Simulation summary

| Formula | Space group | Functional | Remark | Result | measured |
|---|---|---|---|---|---|
| Tl2TeBr6 | P4/mnc, tetragonal | r2SCAN0 | - | formation enthalpy -0.71 eV atom⁻¹ | - |
| Ba2V4Te3O18 | C2/c, monoclinic | PBEsol | - | formation enthalpy -2.15 eV atom⁻¹ | - |
| potassium hydroxide (KOH) | P21/c, monoclinic | PBE | - | formation enthalpy -1.32 eV atom⁻¹ | KOH (orthorhombic): formation enthalpy -425 kJ/mol |
| Pb3BiV3O12 | Cc, monoclinic | SCAN | - | calculated min. direct gap 2.98 eV | - |
| KSb5S8 | Pc, monoclinic | vdW-DF3-opt2 | - | lattice parameter along the a axis 8.210 angstrom; unit-cell edge length b 19.391 angstrom; unit-cell parameter c 11.957 angstrom; crystallographic angle β 131.53 deg | - |
| CsCl-type LuPd | Pm-3m | HSEsol | - | average volume per atom 19.7 Å³ per atom | volume 19.91 Å³/atom (diffraction) |
| fluorite-type strontium chloride | Fm-3m, cubic | RPBE | - | optical dielectric constant 2.75 | electronic permittivity 2.86 (single crystal, 300 K, from classical oscillator fit to measured reflectivity, far-infrared reflectivity) |
| alpha-tantalum hemicarbide | - | LAK | - | formation enthalpy -0.68 eV atom⁻¹ | formation enthalpy -210 kJ/mol (298.15 K) |
| hexagonal close-packed rhenium | - | PBEsol | - | vL 5.51 km s⁻¹; shear-wave speed 2.98 km s⁻¹; Debye temperature θD 405 K | longitudinal speed of sound 5.36 km/s (298 K), transverse speed of sound 2930 m/s, or 2.93 km/s (hcp), Debye temperature 415 K (calorimetric, low-temperature specific heat) |
| KEuPSe4 | P21/m, monoclinic | r2SCAN+rVV10 | in its own antiferromagnetic order | magnetic moment 0.00 μB/atom | - |
| LaB4 | P4/mbm | MS2 | - | lattice parameter along the a axis 7.265 angstrom; unit-cell parameter c 4.163 angstrom | a = 7.325, c = 4.181 Å (UB4 type, single crystal, 293 K, X-ray diffraction) |
| ytterbium telluride (YbTe) | Fm-3m, cubic | PBE | - | G (polycrystalline average) 27.3 GPa; E_iso 66.1 GPa; isotropic Poisson's ratio 0.209; single-crystal elastic constant C11 99.4 GPa; single-crystal elastic constant C12 7.2 GPa; single-crystal elastic constant C13 7.2 GPa | - |